r2SCAN+D3(BJ)-ATM gives CdBiO2Cl in P21/m, no. 11 a volume of 19 Å³/atom. Experiment gives it a volume of 18.65 Å³/atom (293 K, diffraction).

SevenNet-l3i5 (machine-learned potential) predicts that K2AgAs in Cmcm has a volume of 31 Å³/atom. As measured, K2AgAs (C2221) has a volume of 29.86 Å³/atom (diffraction).

GFN1-xTB (tight binding) gives germanium a volume of 24 Å³/atom. Experimentally, it has a volume of 22.63 Å³/atom (diffraction).

MACE-MPA-0 (machine-learned potential) gives ordered Ga0.5Al1.5O3 in R-3, no. 148 a volume of 9 Å³/atom.

DFT-PBEsol gives TiV3Co8Sn4 in Pm-3m a volume of 13 Å³/atom.

PET-OMat-S (machine-learned potential) predicts that ZrMoTe8 in P422, no. 89 has a volume of 31 Å³/atom.

PET-MAD-S 1.6+D3(BJ) (machine-learned potential) predicts that GaAl2P3 in P3m1, no. 156 has a volume of 20 Å³/atom.

PBE+D3 gives CuPt-ordered In0.5Ga0.5P in R3m, no. 160 a volume of 23 Å³/atom.

DFT-PBE gives Na4AgCl5 in Immm a volume of 23 Å³/atom.

DFT-PBEsol gives InAlPAs in R3m a volume of 24 Å³/atom.

DFT-PBEsol predicts that ordered GaP0.25As0.75 in Cm, no. 8 has a volume of 22 Å³/atom.

PBE+D3(BJ) gives ordered Sn0.5Ge0.5S2 in P2/m, no. 10 a volume of 21 Å³/atom.

PET-OMat-S (machine-learned potential) gives Na3SbSe2S2 in Fmm2, no. 42 a volume of 26 Å³/atom.

MACE-MPA-0 (machine-learned potential) predicts that In2AlGaP3As in Pmm2 has a volume of 24 Å³/atom.

r2SCAN+D3(BJ) gives silicon diselenide in C2/c, no. 15 a volume of 28 Å³/atom. When SiSe2 (Ibam) is measured, the volume is 28.25 Å³/atom (diffraction).

PET-MAD-S 1.6+D3(BJ) (machine-learned potential) predicts that In3AlGa2N6 in Cm, no. 8 has a volume of 13 Å³/atom.